Calculated properties

- cubic perovskite caesium cadmium fluoride(1 1 0) (Pm-3m, No. 221): r2SCAN γ_surf 0.56 J/m²
- BeCdS2(3 2 0) (Pna2_1, No. 33): r²SCAN+rVV10 γ_surf 0.63 J/m²
- Bi2WLu6(10-10) (P-62m, No. 189): r2SCAN γ_surf 0.87 J/m²
- Al5RhSc (P4/mmm, No. 123): MS2 average volume per atom 16.8 Å³/atom
- Na7Sr8Mn8PdH48 (P1): HSE06 average volume per atom 11.4 Å³/atom
- perovskite SrIrO3 (Pnma): r2SCAN density 8.85 g/cm³, energy relative to competing phases 50 meV atom⁻¹, atomization energy per atom 5.28 eV/atom, electronic density of states at the Fermi level N(EF) 0.40 per eV per atom
- Mn3Ba4O10 (Cmce, No. 64): r2SCAN K0 112 GPa
- Nb2TiZnO8(0 1 0) (C2/c, No. 15): the study of adsorption in HSE06+D4 (starting from r²SCAN's structures) E_ads of CO (HSE06+D4) -0.47 eV
- K2B4O5(OH)4·H2O (P-1): HSE06 theoretical Eg 7.10 eV
- BeTe (beryllium telluride) (F-43m, No. 216), (1 1 0) surface: band alignment in G0W0 (on r²SCAN's bands) E_vac − E_VBM at the G0W0 level 6.40 eV, E_vac − E_CBM (G_0W_0) 3.16 eV, G0W0 valence band offset (hole barrier) from rutile TiO2 -1.77 eV, G0W0 quasiparticle barrier height min(Φe, Φh) from TiO2 (rutile) -1.77 eV, CBO vs rutile TiO2 (G0W0, most stable facet) 1.62 eV
- Hg3Te2Se (Cc): r²SCAN+rVV10 ΔHf -0.18 eV/atom
- wolframite-type MnMoO4 (P2/c), (110) surface: r²SCAN+U γ_surf 0.67 J/m²
- W7RuS16 (Cm, No. 8), spin polarisation off: HSE06+D3 theoretical Eg 0.82 eV
- MgIn2Te4 (R-3m): rev-vdW-DF2 ΔHf -0.44 eV/atom
- NaFe(SeO3)2 (Pna21): r²SCAN+U modulus of rigidity 26 GPa, tensile modulus 66 GPa
- ZnAg2GeTeS3 (Cm, No. 8): r2SCAN ΔHf -0.37 eV/atom
- FeMnB3(1 7 0) (Cmcm, No. 63): r2SCAN γ_surf 2.02 J/m²
- SrLaCu4 (Pmmm): r2SCAN K0 61 GPa
- NaAlI4 (sodium aluminum iodide) (Pnma, No. 62), (0 1 1) surface: r²SCAN+rVV10 CBM depth below vacuum (semi-local functional) 2.59 eV, ionization energy (IE) calculated with a semilocal XC functional 6.55 eV
- Nb2Sr3O7(1 0 0) (Cmcm, No. 63): r2SCAN vacuum work function 1.88 eV
- Mg2Si (Pnma), (011) surface: r2SCAN γ_surf 0.78 J/m²
- Si2ON2 (Cmc21): HSE06 net magnetic moment μ 0.00 Bohr magnetons per atom
- ZnNi4Ca (P-6m2, No. 187): r²SCAN+rVV10 density 6.87 g/cm³, energy relative to competing phases 2 meV atom⁻¹, atomization energy per atom 4.08 eV/atom, electronic density of states at the Fermi level N(EF) 0.96 per eV per atom
- Ag3PSe4 (Pmn21), temperature: 300, carriers: electrons, doping: 19: r2SCAN AMSET peak σS² along the most favourable axis divided by σS² along the least favourable axis at equal n-type doping and 300 K 1.5, zT_max (n-type, 300 K, assumed κ_lat) 0.18, CBM deformation potential E_def 4.6 eV, ion-clamped dielectric constant passed to AMSET 8.2, ε_static as supplied to AMSET 11.3
- AgY5Te4 (I4/m, No. 87): r²SCAN+rVV10 average volume per atom 28.5 Å³/atom
- Zn4CuPt3(1 1 4) (I4/mmm, No. 139): r2SCAN γ_surf 1.35 J/m²
- perovskite caesium calcium fluoride: r2SCAN modulus of rigidity 31 GPa, tensile modulus 77 GPa; vs experiment: shear modulus = 30.6 GPa (Voigt average of measured elastic constants)
- PbY4S2 (Cmcm, No. 63): r²SCAN+rVV10 density 5.95 g/cm³, energy relative to competing phases 29 meV atom⁻¹, atomization energy per atom 5.39 eV/atom, electronic density of states at the Fermi level N(EF) 0.78 per eV per atom
- TiOF (titanium(III) oxyfluoride) (P4_2/m, No. 84), (3 1 0) surface: r2SCAN γ_surf 0.69 J/m²
- Sr8Sb5Cl (I-4, No. 82): r²SCAN+rVV10 modulus of rigidity 19 GPa, tensile modulus 47 GPa
- NiNd8Ag7Cs16Br48 (I4/mmm, No. 139): HSEsol (remark: 4f moments left out; the magnetic order is undecided) maximum local magnetic moment 0.94 μB, magnetisation μ0M 0.00 T
- Fe2Ga3 (I4/mmm): r2SCAN maximum local magnetic moment 2.37 μB, magnetisation μ0M 0.00 T, abs(P(EF)) 0.00 %, energetic preference for ferromagnetism over the lowest-lying alternative ordering -42.5 meV per magnetic atom